With r²SCAN, we obtain for ScTi$_{2}$Fe$_{3}$ (P4/mmm) an a-axis length of 2.976 Å and a cell length c of 9.037 Å. Calculations on a substitutional zinc impurity at the indium site (4-fold site) in Ba$_{2}$Mg$_{4}$In$_{3}$Ga (C222) (1 in 9) with GGA-PBEsol yield a density of states N(E) averaged over approximately E$_{F}$ ± 0.4 eV of 0.596 states/eV per atom. With HSEsol, we obtain for MgMnSi (100) (P4/nmm) (9.5 Å film) (remark: doubtful: the result may owe much to the strain of another method's geometry) a net magnetic moment μ of 1.19 μB per atom. With r²SCAN, we obtain for a neutral lanthanum vacancy (7-fold site) in La$_{3}$InSn$_{3}$ (P$\bar{1}$) (28-atom cell, from the pure elements) a defect formation enthalpy ΔH$_{f}$ of 2.94 eV. With r²SCAN, we obtain for a neutral gold vacancy in YAuBi$_{2}$ (P4/mmm) (32-atom cell, from the pure elements) a defect formation enthalpy ΔH$_{f}$ of 0.25 eV. With LDA, we obtain for InAl3P4 (Cm) (remark: doubtful: it includes the strain energy of another functional's geometry) a heat of formation of -0.51 eV atom⁻¹. Calculations on an ultrathin sheet of Hf$_{2}$STe$_{3}$ (C2/m) (1 layer) with r2SCAN+D3(BJ) yield a CBM depth below vacuum of 4.75 eV. With WC, we obtain for CdHgSe$_{2}$ (Cm) a cell volume per atom of 28.2 Å^3/atom. Calculations on a substitutional silver impurity at the platinum site in LaPt$_{4}$Zn (F$\bar{4}$3m) (1 in 16) with r²SCAN yield a density of states N(E) averaged over approximately E$_{F}$ ± 0.4 eV of 0.369 states/eV per atom. Calculations on CrPd$_{4}$ (110) (I4/m) (8.6 Å film) with GGA-PBEsol (remark: not the ground state) yield a surface energy per unit area of 2.04 J/m^2. With r²SCAN, we obtain for SnGe$_{3}$S$_{2}$Se$_{2}$ (11$\bar{2}$0) (R3m) (3.9 Å film) a CBM depth below vacuum of 3.80 eV. Calculations on La4PdPS2 (P2/m) with r²SCAN yield a density of states N(E) averaged over approximately E$_{F}$ ± 0.4 eV of 0.625 states/eV per atom, a Voigt–Reuss–Hill shear modulus of 32.28 GPa, a modulus of elasticity (Hill average) of 84.62 GPa, a polycrystalline Poisson's ratio ν (Hill average) of 0.311, a longitudinal sound speed in the polycrystalline material of 4.482 km s⁻¹ and a polycrystalline transverse sound velocity of 2.348 km s⁻¹. With SevenNet-0+D3(BJ) (machine-learned potential), we obtain for TeP$_{2}$O$_{6}$ClF (P3) a heat of formation of -1.79 eV atom⁻¹. Calculations on a sheet of VSn3SSe7 (Pm) (1 layer) with HISS yield a net magnetic moment μ of 0.08 μB per atom. With LDA, we obtain for NbMoSe$_{4}$ (Pmma) (remark: doubtful: it includes the strain energy of another functional's geometry) a heat of formation of -0.79 eV atom⁻¹. Calculations on In substituting for Mo in ZrMo2VS8 (Imm2) (1 in 4) with HSE06+D3(BJ) yield a M$_{tot}$ per cell of 5.001 μB and a highest spin moment of any atom of 1.106 μB. Calculations on NiAlGe (110) (F$\bar{4}$3m) (9.9 Å film) with HSE (remark: doubtful) yield a density of states N(E) averaged over approximately E$_{F}$ ± 0.2 eV of 0.236 states/eV per atom. Calculations on ZrAl$_{2}$Si (I4/mmm) with r2SCAN+rVV10 (remark: doubtful: it includes the strain energy of another functional's geometry) yield a heat of formation of -0.49 eV atom⁻¹. With HSE, we obtain for Ta$_{2}$NbAl$_{2}$ (100) (P4/mbm) (13.9 Å film) a work function of 4.33 eV. Calculations on SnGe$_{3}$ (010) (Imm2) (20.5 Å film, hydrogen-capped) with r2SCAN+D3(BJ) yield a work function of 4.26 eV. Calculations on Ca$_{3}$PtGa$_{3}$Sn$_{2}$ (10$\bar{1}$0) (P$\bar{6}$2m) (12.5 Å film) with GGA-PBEsol yield a surface energy per unit area of 0.82 J/m^2. With LDA, we obtain for Bi$_{3}$PS$_{3}$ (010) (P2$_{1}$/m) (6.1 Å film) a work function of 4.71 eV. Calculations on a (0001) slab of CaIrO$_{3}$ (calcium iridate) (R$\bar{3}$) (14.5 Å film) with r²SCAN yield a work function of 4.78 eV. With PET-MAD-S 1.6 (machine-learned potential), we obtain for Pd2PtF9 (P321) a heat of formation of -1.37 eV atom⁻¹. With r²SCAN, we obtain for Sr$_{2}$PdO$_{3}$ (Immm) a cell volume per atom of 15.2 Å^3/atom. In experiments on Sr2PdO3 (Immm), the volume is 15.05 Å³/atom (diffraction). With r²SCAN, we obtain for Ba$_{4}$Ru$_{4}$AsP$_{3}$ (I4mm) a cell volume per atom of 27.9 Å^3/atom. Calculations on a substitutional vanadium impurity at the germanium site (6-fold site) in CaGe$_{2}$O$_{5}$ (Pbam) (1 in 8) with r2SCAN+rVV10 yield a substitution energy of -2.44 eV. Calculations on the (100) surface of Pt7SnSb2 (I4/mmm) (4.0 Å film) with GGA-PBEsol yield a surface energy per unit area of 1.46 J/m^2. With HSE, we obtain for YAgAl$_{2}$ (C2/m) a density of states N(E) averaged over approximately E$_{F}$ ± 0.4 eV of 0.426 states/eV per atom. With HSE, we obtain for B2 neptunium arsenide a theoretical band gap E$_{g}$ of 0.00 eV. Calculations on CsClF (110) (I4/mmm) (12.0 Å film) with HISS yield a theoretical lowest direct bandgap of 5.835 eV. Calculations on the (100) surface of RbCuO2 (Cmcm) (12.1 Å film) with LDA yield a theoretical band gap E$_{g}$ of 0.35 eV.